First-principles data

compound	space group	system	theory	result	observed
BaP10	Cmc21	Sb substituting for P (site 6 of 8), 1 in 60	hybrid DFT (HSE06)	ΔE_sub 0.89 eV	-
La2Al2Se(10-11)	R-3m	slab thickness = 14.9 Å	r²SCAN+D4	DOS within ~0.2 eV of EF 0.516 states/eV per atom	-
SrCu2SiS4(1 0 0)	I-42m	slab thickness = 6.1 Å	DFT (r2SCAN)	calculated minimum vertical band gap 1.701 eV	bulk SrCu2SiS4 (P31): smallest direct gap = 3.4 eV (powder, diffuse reflectance)
Y2RhCoC	P4/mmm	neutral Rh-on-Co antisite (Rh_Co), calculated in a cell of 30 atoms	DFT (r2SCAN)	DOS within ~0.4 eV of EF 0.576 states/eV per atom	-
ThZrN2I2	P4mm	-	rev-vdW-DF2	conduction-band effective mass 1.32 m_0	-
CaLa2Ni4Ga2	C2/m	-	DFT (PBEsol)	DOS within ~0.4 eV of EF 0.659 states/eV per atom	-
CdSn2S3	Imm2	-	r²SCAN+rVV10	enthalpy of formation -0.59 eV/atom	-
lanthanum vanadate(1 0 0)	P4/nbm	slab thickness = 5.7 Å	hybrid DFT (HSE06)	average nearest-neighbor distance 1.819 Å; film thickness t from the outermost nuclear positions 4.719 Å; minimum interatomic distance 1.673 Å	-